LaFeNb2O7Cl (P4/mmm): calculated and measured properties

Lattice constant c
- measured: 11.861 Å (powder X-ray diffraction)
- calculated, DFT-r2SCAN: 11.92 Å

Lattice constant a
- measured: 3.879 Å (powder X-ray diffraction)
- calculated, DFT-r2SCAN: 3.865 Å